First-principles data

crystal  symmetry  system  method  remark  result  lab value
tetragonal AlCd$_{2}$NaS$_{4}$  I$\bar{4}$2m  on the lattice of AgCd2AlS4  PBEsol  -  ε(0) 7.8  -
tetragonal CSi$_{2}$W$_{2}$Y  P4/mmm  -  SevenNet-l3i5 (machine-learned potential)  -  Hill shear modulus 61.84 GPa; VRH Young's modulus 165.7 GPa; elastic stiffness coefficient c$_{11}$ 340.9 GPa; elastic stiffness coefficient c$_{12}$ 113.8 GPa; elastic stiffness coefficient c$_{13}$ 118.8 GPa; elastic stiffness coefficient c$_{33}$ 206.9 GPa  -
tetragonal Ag$_{2}$GeTe$_{4}$Zn  I$\bar{4}$2m  -  PET-OMat-S (machine-learned potential)  -  minimum optical phonon frequency ω$_{min}$ at the Γ point (imaginary modes negative) 33.68 cm-1  -
orthorhombic AgAuCa  Imm2  -  OFR2  -  atomic volume 21.9 Å³/atom  -
ZrIr2Cu  P4/mmm  -  HSE12s  -  atomic volume 14.9 Å³/atom  -
triclinic AgAl$_{2}$LiSe$_{3}$Te  P1  -  r2SCAN  doubtful  harmonic average of the effective mass of holes over crystal directions 1.754 m0  -
trigonal SiTa$_{2}$  P$\bar{3}$m1  -1% biaxial strain in the (10-10) plane  HSE06  -  density of electronic states g(E) within roughly 0.2 eV on either side of the Fermi level 0.283 states/eV per atom; Fermi-surface average of v$_{F}$ 5.205 10⁵ m/s; E$_{strain}$ 1.366 meV/atom; half-trace of the in-plane stress tensor (compression negative) -0.893 GPa  -
alpha-SSn  -  -1% uniaxial strain along [001]  r2SCAN  -  lattice parameter along the a axis 11.42 Å; unit-cell edge length b 3.970 Å; c 4.505 Å; mass per unit volume 4.903 g/cm3; mean nearest-neighbour (NN) spacing 2.631 Å; minimum distance from S to its nearest neighbors 2.631 Å  SSn (Pnma): a = 11.19, b = 3.98, c = 4.33 Å (295 K, synchrotron powder XRD, on the paper's own axes); unstrained SSn (Pnma): density 5.08 g/cm³ (288 to 298 K)